At the r2SCAN level, the (10-11) face of BaPtAsO<sub>6</sub> (#149) (outermost layer O, subsurface O and Pt) shows a work function of 5.6 eV.

In the lab, Na (Im-3m) shows a work function of 2.75 eV. At the r2SCAN level, the (100) face of body-centered cubic sodium (outermost layer a half-occupied layer of Na, subsurface Na) shows a work function of 2.6 eV.

According to r2SCAN, the (110) face of L21 Zr<sub>2</sub>TiAl (outermost layer Zr<sub>2</sub>TiAl, subsurface Zr<sub>2</sub>TiAl) has a work function of 4.0 eV.

At the r2SCAN level, the (101) face of LaCuGa<sub>3</sub> (#107) (outermost layer a half-occupied layer of La, subsurface Ga and Cu) shows a work function of 3.1 eV.

At the r2SCAN level, the (0001) face of HfRuSi (#189) (outermost layer Ru<sub>3</sub>Si<sub>2</sub>, subsurface Hf<sub>3</sub>Si) shows a work function of 4.9 eV.

According to r2SCAN, the (110) face of skutterudite LaRu<sub>4</sub>Sb<sub>12</sub> (outermost layer a half-occupied layer of Sb, subsurface Ru<sub>2</sub>Sb<sub>2</sub>) has a work function of 4.6 eV.

According to r2SCAN, the (101) surface of Ba2RhO4 (I4/mmm) (ending in half a plane of Ba over O) has a work function of 2.1 eV.

According to r2SCAN, the (10-11) face of CuGeAsS (#160) (outermost layer a half-occupied layer of Cu, subsurface S) has a work function of 5.0 eV.

According to r2SCAN, the (001) face of ordered LaPd<sub>2</sub>In<sub>0.5</sub>Ga<sub>1.5</sub> (#115) (outermost layer a half-occupied layer of Pd, subsurface La) has a work function of 3.2 eV.

According to r2SCAN+rVV10, the (310) face of Sc<sub>5</sub>Bi<sub>4</sub>Te (#87) (outermost layer Sc<sub>5</sub>Bi<sub>4</sub>Te, subsurface Sc<sub>5</sub>Bi<sub>4</sub>Te) has a work function of 3.9 eV.

According to r2SCAN, the (111) face of CsCl-type YbAg (outermost layer Yb, subsurface Ag) has a work function of 2.7 eV.

At the r2SCAN level, the (0001) face of YAu<sub>2</sub>Ga (#194) (outermost layer Ga, subsurface Au) shows a work function of 4.6 eV.

At the r2SCAN level, the (110) face of Mo<sub>4</sub>CrSi<sub>3</sub> (#140) (outermost layer 2 Si, subsurface 2 Mo) shows a work function of 4.8 eV.

According to r2SCAN, the (011) face of HfZr<sub>2</sub>NiRh<sub>2</sub>Al<sub>3</sub> (#38) (outermost layer Al, subsurface ZrNiAl, Al, Rh and Hf) has a work function of 4.1 eV.

At the r2SCAN level, the (010) face of Ruddlesden–Popper bilayer strontium ruthenate (#68) (outermost layer O, subsurface Sr) shows a work function of 1.9 eV.

According to r2SCAN, the (0001) face of BiNi<sub>2</sub>SnO<sub>6</sub> (#146) (outermost layer Bi, subsurface 3 O) has a work function of 3.9 eV.

According to r2SCAN, the (011) surface of Zr4CN (Imma) (ending in half a plane of N over 4 Zr) has a work function of 4.0 eV.

At the r2SCAN level, the (110) face of purple plague (AuAl<sub>2</sub>) (outermost layer a half-occupied layer of AuAl<sub>2</sub>, subsurface AuAl<sub>2</sub>) shows a work function of 4.4 eV.

According to r2SCAN, the (100) face of Fe<sub>5</sub>Ga<sub>2</sub>Si (#139) (outermost layer Fe<sub>5</sub>Ga<sub>2</sub>Si, subsurface Fe<sub>5</sub>Ga<sub>2</sub>Si) has a work function of 4.6 eV.

At the r2SCAN level, the (10-10) face of Zr<sub>5</sub>CuSn<sub>3</sub> (#193) (outermost layer Sn, subsurface Zr) shows a work function of 4.3 eV.

At the r2SCAN level, the (010) face of LaPtSi<sub>2</sub> (#63) (outermost layer La, subsurface Si) shows a work function of 2.1 eV.

At the r2SCAN level, the (111) face of C15 NbCr<sub>2</sub> (#227) (outermost layer 3 Cr, subsurface Nb) shows a work function of 5.0 eV.

According to r2SCAN+rVV10, the (001) face of Y<sub>6</sub>AsP<sub>2</sub>Te<sub>3</sub> (#12) (outermost layer a half-occupied layer of Te, subsurface 3 Y) has a work function of 4.6 eV.

According to r2SCAN, the (110) face of Sc<sub>2</sub>MnRh<sub>5</sub>B<sub>2</sub> (#127) (outermost layer ScRh<sub>2</sub>, subsurface B) has a work function of 4.3 eV.